First-principles data

- HfN2SiZr3 [C2, No. 5]: PET-MAD-S 1.6 (machine-learned potential) V/N 16.3 Å^3/atom
- MnNSiY, (100)-oriented film, around 7 Å in thickness, indices relative to the ordered structure's axes, outermost Mn exchanged for Fe: DFT (r2SCAN) magnetization M 0.39 μ_B/atom
- AgCoCu4(110) [P4mm, No. 99], 5.5 Å thin film: hybrid DFT (HSE06) calculated band gap 0.00 eV
- In2Al2BAs5 [Cm]: hybrid DFT (HSE06) calculated band gap 1.14 eV
- Si (silicon) [P21/m, No. 11], (010) surface, 7.7 Å film with H-terminated surfaces: DFT (LDA) ionization potential (IP) 5.23 eV
- Au2GaSb [I-42d, No. 122]: DFT (PBEsol) lowest zone-center optical phonon frequency (negative if imaginary) 28.28 cm-1
- Fe2NiSe4 [C2/m, No. 12]: PET-OMat-S (machine-learned potential) enthalpy of formation -0.25 eV atom⁻¹
- GeNiTa2 [P21/m, No. 11]: DFT (PBEsol) θD^el 351.7 K
- Ti3AsSe3 [P63/m]: PET-OMat-S (machine-learned potential) bulk modulus 59 GPa
- GeMnSr(100) [P4/nmm, No. 129], 4.0 Å thin film: DFT (PBEsol) DOS within ~0.2 eV of EF 0.804 states/eV per atom, spin polarization near the Fermi level -25.50 %, largest local magnetic moment (spin contribution) 2.773 μ_B
- LaIrIn4 [Pmma], (001) surface, 7.4 Å film: DFT (r2SCAN) mean nearest-neighbour distance 2.877 Å, film thickness t from the outermost nuclear positions 5.376 Å, separation of the closest pair of atoms 2.633 Å
- Heusler FeCo2Ge [Fm-3m], Au substituting for Ge, 1 in 8: PBEsol+DMFT maximum long-time d-shell magnetic moment in the paramagnetic phase 2.593 μ_B, max. instantaneous d moment 2.777 μ_B
- YNiP2 [I-4m2], (100) surface, 9.4 Å film: DFT (PBEsol) E_surf 1.76 J/m^2
- Sc2InS [R3m], (11-20) surface, 8.8 Å film: vdW-DF3-opt2 DOS within ~0.2 eV of EF 0.793 states/eV per atom
- CSi3 [R3, No. 146], Si_C⁰ (site 3 of 3), 48-site supercell: EV93 calculated widest DOS gap near the Fermi level EF 0.591 eV, calculated gap between the highest occupied and lowest unoccupied levels 0.591 eV
- Co4CuNi(11-20) [P3m1, No. 156], 6.1 Å thin film: DFT (PBEsol) E_surf 2.76 J/m^2
- As4Ga6InSb3 [P1, No. 1]: optB88-vdW (remark: doubtful: the k-points may have missed a band edge, or a crossing of bands) calculated gap between the highest occupied and lowest unoccupied levels 0.108 eV
- Zn2TiO4 (zinc orthotitanate) [Fd-3m, No. 227], V_Zn⁰, 28-site supercell: DD-PBE0 calculated gap between the highest occupied and lowest unoccupied levels 0.000 eV, net spin magnetic moment per cell 2 μ_B, largest local magnetic moment (spin contribution) 0.195 μ_B
- B-vanadium(V) oxide, As_V, site fraction 1/8: DFT (PBEsol) calculated widest DOS gap near the Fermi level EF 1.528 eV, calculated gap between the highest occupied and lowest unoccupied levels 1.528 eV [observed: undoped V2O5 (orthorhombic alpha-V2O5, Pmmn): optical gap 2.47 eV (powder, UV-Vis absorption)]
- CoFe3Ni(110) [P4mm, No. 99], 5.2 Å thin film: HISS (remark: doubtful: it includes the strain energy of another functional's geometry) E_surf 1.33 J/m^2
- Al2Ti [Pmmn, No. 59], V_Ti⁰, 24-site supercell: DFT (PBEsol) DOS within ~0.4 eV of EF 0.717 states/eV per atom
- Cd2Hg5Te7 [I-4m2, No. 119], V_Cd⁰, 28-atom host supercell, chemical potentials taken from the elemental phases: DFT (r2SCAN) formation energy 2.72 eV
- B4Fe2Mn3W [Amm2, No. 38]: TM magnetization M 0.88 μ_B/atom
- RuZn3 [I4/mmm]: PET-MAD-S 1.6 (machine-learned potential) V/N 13.4 Å^3/atom [observed: volume 13.80 Å³/atom (293 K, diffraction)]
- N4NbTa2Zr(110) [P4mm, No. 99], 11.0 Å thin film: DFT (r2SCAN) electron work function 2.62 eV
- AgCu [P4/mmm]: EAM (force field) bulk modulus 115 GPa
- NbRu5NiAl5 [I-4m2]: GAM DOS within ~0.4 eV of EF 0.502 states/eV per atom
- C5Hf2WZr2 [R3m, No. 160], Na_Hf (site 2 of 2), site fraction 1/6: PET-OMat-S (machine-learned potential) energy of substitution 6.66 eV
- CdO3Sb [R3, No. 146]: r2SCAN-L calculated widest DOS gap near the Fermi level EF 1.406 eV, calculated gap between the highest occupied and lowest unoccupied levels 1.406 eV
- Ag9Al2Sn [P4/mmm, No. 123], Ga_Al, site fraction 1/4: DFT (r2SCAN) energy of substitution 0.20 eV
- AgF4Mg(001) [P21/c, No. 14], 10.8 Å thin film: hybrid DFT (HSE06) DOS within ~0.2 eV of EF 0.370 states/eV per atom
- As2C2MnTi3 [P3m1, No. 156], V_Ti⁰ (site 2 of 3), 32-atom host supercell, chemical potentials taken from the elemental phases: DFT (r2SCAN) formation energy 4.93 eV